{"compound": "half-Heusler NiMnSb", "space_group": "F-43m", "method": "r2SCAN meta-GGA", "magnetic moment per atom [μB/atom]": 1.34, "expt.": "saturation moment per atom = 1.34 μB (C1b)"}
{"compound": "Pd3CoPtNi7", "space_group": "Pmm2", "system": "on the lattice of Fe3CoPtNi7", "method": "HSE06 hybrid DFT", "magnetic moment per atom [μB/atom]": 0.80}
{"compound": "V4Zn2O9", "space_group": "P1", "method": "PBE+U", "magnetic moment per atom [μB/atom]": 0.40}
{"compound": "SrMnWO6", "space_group": "P312", "method": "DD-RSH-CAM", "magnetic moment per atom [μB/atom]": 0.33}
{"compound": "Mg4Ce2PtCu", "space_group": "Amm2", "system": "+1.12% [100]/[010] shear strain", "method": "DFT (PBEsol)", "magnetic moment per atom [μB/atom]": 0.21}
{"compound": "Fe5Ga", "space_group": "P-3m1", "method": "BEEF-vdW", "magnetic moment per atom [μB/atom]": 1.96}
{"compound": "TaMnIr2", "space_group": "Pmmm", "system": "at 6 GPa", "method": "MGGAC", "remark": "not the ground state", "magnetic moment per atom [μB/atom]": 0.00}
{"compound": "MgVF6", "space_group": "C2/m", "system": "-2% (100) biaxial strain", "method": "HSE06 hybrid DFT", "magnetic moment per atom [μB/atom]": 0.12}
{"compound": "HfTaTi2O8", "space_group": "C2/m", "system": "under biaxial strain of +4.5% in the (001) plane, other dimensions fixed", "method": "HSE06 hybrid DFT", "magnetic moment per atom [μB/atom]": 0.08}
{"compound": "fct iron platinum", "method": "DFT-LDA", "magnetic moment per atom [μB/atom]": 1.63, "expt.": "net moment = 1.7 μB/atom"}
{"compound": "Fe5Si2Ge", "space_group": "I4/mmm", "method": "DFT (PBEsol)", "magnetic moment per atom [μB/atom]": 0.48}
{"compound": "MnMoF6", "space_group": "P63/mmc", "method": "HSE06 hybrid DFT", "magnetic moment per atom [μB/atom]": 0.88}